DFT results

Crystal; Space group; System; observed; Functional; Remark; Result
Rb2TcOF4; #63; -; -; r²SCAN; -; "ρ 3.97 g/cm3; formation energy with respect to competing phases -18 meV/atom; cohesive energy E_c 4.43 eV/atom"
Ba2GdUO6; Fm-3m; -; -; r²SCAN; the magnetic order is undecided; "maximum local magnetic moment 6.82 Bohr magnetons; magnetization 0.55 T; FM stabilisation energy against the most favourable competing order 0.0 meV per magnetic atom"
Cs2LiScI6; #166; -; -; r2SCAN+rVV10; -; calculated energy gap 2.46 eV
MnGeF8; #44; element: Li; -; r²SCAN; -; "mean binding energy of lithium in the interstices 5.39 eV/atom; V_avg for Li intercalation 5.39 V; ΔV/V_0 on Li insertion 14.1 %; inserted Li per f.u. 1; energy above the convex hull of competing phases when fully loaded with lithium 39 meV/atom"
NaHfPS; #160; -; -; HSE06; -; atomic volume 20.7 A^3/atom
cobalt monoselenide (CoSe); #160; -; -; r²SCAN; -; "maximum local magnetic moment 1.39 Bohr magnetons; magnetization 0.08 T; absolute DOS spin polarization at E_F 8 %; FM stabilisation energy against the most favourable competing order -19.9 meV per magnetic atom"
GdRu2Si2; I4/mmm; -; -; r²SCAN; -; "rigidity modulus 86.7 GPa; E 219 GPa"
Si2As2Te; #44; -; -; r²SCAN; -; magnetic moment per atom 0.00 Bohr magnetons per atom
La10Bi5I2; #8; -; -; r²SCAN; -; "ρ 7.86 g/cm3; formation energy with respect to competing phases 28 meV/atom; cohesive energy E_c 4.21 eV/atom; total density of states (TDOS) at E_F 0.68 per eV per atom"
K2Ba2OTe2; #139; -; -; HSE06; -; calculated minimum direct energy gap 2.85 eV
CrPSe3; #36; -; -; r²SCAN; -; formation energy per atom -0.45 eV/atom
CuCrO2; R-3m; -; ordered moment 2.8 μB (for Cr, give or take 0.2, the largest moment of an elliptical helix, at 5 K, by neutron diffraction, on a single crystal); r²SCAN; -; "maximum local magnetic moment 2.41 Bohr magnetons; magnetization 0.00 T; FM stabilisation energy against the most favourable competing order -17 meV per magnetic atom"
KLi2Be3P3; P21/m; -; -; r2SCAN+rVV10; -; "ρ 1.84 g/cm3; cohesive energy E_c 3.55 eV/atom"
Ni2ZrTe2; #122; -; -; r²SCAN; -; magnetic moment per atom 0.00 Bohr magnetons per atom
CsFeF4; #88; -; -; r2SCAN+U; -; atomic volume 20.4 A^3/atom
UOsIrSi2; P4/nmm; -; -; r²SCAN; -; atomic volume 16.6 A^3/atom
cesium hexachloropalladate (Cs2PdCl6); #225; -; -; r2SCAN+rVV10; -; atomic volume 28.8 A^3/atom
Rb2Tl4O7; #162; -; -; r²SCAN; -; formation energy per atom -0.97 eV/atom
K2FeAs2; #72; -; -; r²SCAN; -; atomic volume 28.9 A^3/atom
Li4AgCl5; #82; -; -; r²SCAN; -; formation energy per atom -1.77 eV/atom
YMnNi; #12; -; -; r²SCAN; the magnetic order is undecided; magnetic moment per atom 0.00 Bohr magnetons per atom
TlLaHf2S6; #31; -; -; r2SCAN+rVV10; -; "ρ 6.42 g/cm3; formation energy with respect to competing phases 53 meV/atom; cohesive energy E_c 5.61 eV/atom"
K2PdO2; Immm; -; -; r2SCAN+rVV10; -; atomic volume 15.8 A^3/atom
Bi2Sn5Te4Se4; #164; -; -; r2SCAN+rVV10; -; formation energy per atom -0.36 eV/atom
Li2AgB2; #164; -; -; r²SCAN; -; "ρ 4.02 g/cm3; cohesive energy E_c 3.78 eV/atom; total density of states (TDOS) at E_F 0.238 per eV per atom"
ReTcO4; #13; -; -; r²SCAN; -; bulk modulus B_0 274 GPa
TaWS4; #51; -; -; r2SCAN+rVV10; -; formation energy per atom -1.05 eV/atom
cobalt orthotellurate (Co3TeO6); #146; -; ordered moment 2.87 μB (for Co, 1.5 K, neutron powder diffraction); r2SCAN+rVV10; the magnetic order is undecided; "maximum local magnetic moment 2.54 Bohr magnetons; magnetization 0.33 T; FM stabilisation energy against the most favourable competing order -18 meV per magnetic atom"
NaCuFe2S4; #121; -; -; r²SCAN; -; atomic volume 20.1 A^3/atom
TaV3Ru2B4; #38; -; -; r²SCAN; -; "ρ 9.18 g/cm3; formation energy with respect to competing phases 112 meV/atom; cohesive energy E_c 6.59 eV/atom; total density of states (TDOS) at E_F 0.79 per eV per atom"
NiSe6Br2; P-1; -; -; r2SCAN+rVV10; -; formation energy per atom -0.15 eV/atom
Na4Mn3Si2O9; #189; -; -; r2SCAN+U, by a search for non-collinear orders; -; net magnetic moment (non-collinear calculation) 0.00 μB per formula unit